Calculations on Pt$_{4}$HfYSi$_{2}$ (P$\bar{6}$m2, hexagonal) with DFT (LDA) yield a V/N of 16.7 A^3/atom.

With optB86b-vdW, we obtain for alpha-Pd$_{3}$Nb (-0.5% equibiaxial strain in (110)) a V/N of 15.2 A^3/atom. When unstrained Pd3Nb (I4/mmm) is measured, the volume is 15.01 Å³/atom (diffraction).

With r2SCAN+D3(BJ), we obtain for SiBr$_{2}$Cl (C2/m, monoclinic) (P = 1.5 GPa) a V/N of 28.5 A^3/atom.

Calculations on Zr4AgSnC2 (P-6m2) with BEEF-vdW yield a V/N of 18.0 A^3/atom.

Calculations on PbHgTe$_{2}$ (P$\bar{4}$m2, tetragonal) with DFT-PBEsol yield a V/N of 40.4 A^3/atom.

With DFT-r2SCAN, we obtain for Ba3TiSn2O9 (P-3m1) a V/N of 13.6 A^3/atom.

With DFT-r2SCAN, we obtain for LiO (P-62m) (at 9 GPa) a V/N of 7.3 A^3/atom. In experiments on LiO (P63/mmc) at ambient pressure, the volume is 8.37 Å³/atom (diffraction).

Calculations on GaTlCs$_{2}$Se$_{6}$ (Cm, monoclinic) with PET-OMat-S (machine-learned potential) yield a V/N of 36.5 A^3/atom.

With DFT-r2SCAN, we obtain for rhombohedral GaLaO$_{3}$ (R$\bar{3}$c, rhombohedral) a V/N of 11.8 A^3/atom. As measured, it has a volume of 11.91 Å³/atom (diffraction).

With DFT-r2SCAN, we obtain for Ga4NP2Sb (Pmm2) a V/N of 19.5 A^3/atom.

With DFT-r2SCAN, we obtain for Al$_{2}$GaAs$_{3}$ (Immm, orthorhombic) a V/N of 18.5 A^3/atom.

With DFT-r2SCAN, we obtain for HgCd$_{2}$Be$_{2}$Te$_{5}$ (R3m, rhombohedral) a V/N of 30.1 A^3/atom.